Computed values

crystal	space group	system	theory	remark	highest phonon wavenumber at q = 0 (without LO–TO splitting) [cm⁻¹]	measured
Ti2FePt3	R-3m, No. 166	-	MACE-MPA-0 (machine-learned potential)	without LO-TO splitting	335	-
BaSb2	P6/mmm, No. 191	-	PET-MAD-S 1.6 (machine-learned potential)	without LO-TO splitting	103	-
InSc3AlN5	R3m, No. 160	-	MACE-MPA-0 (machine-learned potential)	without LO-TO splitting	647	-
Si5Ge3	P-43m, No. 215	-1.5% uniaxial strain along [110]	Tersoff (force field)	without LO-TO splitting	507	-
Cd2AsCl	P3m1	-	PBEsol	without LO-TO splitting	214	-
Au4In7Sn	P-43m, No. 215	-	MACE-MPA-0 (machine-learned potential)	without LO-TO splitting	131	-
Ba2ZrRuO6	P4/mmm	-	SevenNet-0 (machine-learned potential)	not the ground state; without LO-TO splitting	621	-
PbHfMoO6	F-43m, No. 216	-	PBE	without LO-TO splitting	884	-
PbO (lead(II) oxide)	Pmn21, No. 31	-0.8% biaxial strain in the (010) plane	rev-vdW-DF2	without LO-TO splitting	408	-
ZrTiO4 (zirconium titanate)	I-4m2, No. 119	-	PBE	without LO-TO splitting	633	ZrTiO4 (zirconium titanate, Zr/Ti disordered, Pbcn): highest zone-centre phonon 790 cm⁻¹ (powder, Raman spectroscopy)
Cs6NiCdO2	P-6m2, No. 187	-	MACE-MPA-0 (machine-learned potential)	without LO-TO splitting	234	-
Y4Ga3AlN8	P-4, No. 81	-	PET-MAD-S 1.6 (machine-learned potential)	without LO-TO splitting	715	-